First-principles data

B2 TiOs in Pm-3m, #221; DFT (r2SCAN); theoretical VBM–CBM gap: 0.00 eV [observed: band gap 0 eV (B2, a metal, no gap)]
Zn$_2$OSe in I-42d, #122; DFT (r2SCAN); theoretical VBM–CBM gap: 1.15 eV
Sr$_2$CaP$_2$ in Cmc2$_1$, #36; hybrid DFT (HSE06); theoretical VBM–CBM gap: 2.11 eV
TaNi$_2$B$_2$ in I4/mmm, #139; DFT-PBEsol; theoretical VBM–CBM gap: 0.00 eV
GeSe$_2$ in I4$_1$/a, #88; HSE06+D3; theoretical VBM–CBM gap: 2.45 eV [observed: GeSe2 (amorphous): optical gap 2.24 eV (298 K, approximate)]
delafossite AgAlO$_2$ in R-3m, #166; r2SCAN+rVV10; theoretical VBM–CBM gap: 1.88 eV [observed: band gap 3.2 eV (3-layer polytype, powder, diffuse reflectance)]
Li$_2$MgCrRe$_2$B$_6$P$_{12}$ in P31m, #157; hybrid DFT (HSE06); theoretical VBM–CBM gap: 1.11 eV
MgBeF$_4$ in Cmcm, #63; hybrid DFT (HSE06); theoretical VBM–CBM gap: 9.77 eV
chalcopyrite In$_{0.5}$Ga$_{0.5}$P in I-42d, #122; DD-r2SCANH with spin-orbit coupling; theoretical VBM–CBM gap: 2.16 eV [observed: In0.5Ga0.5P (alloy): band gap 1.99 eV (13 K, direct)]
CaBi5 in P-3m1; DFT (r2SCAN); theoretical VBM–CBM gap: 0.00 eV
La4C3 in I-43d; hybrid DFT (HSE06); theoretical VBM–CBM gap: 0.72 eV
Ga$_6$O$_3$N$_4$ in Imm2, #44; hybrid DFT (HSE06); theoretical VBM–CBM gap: 3.13 eV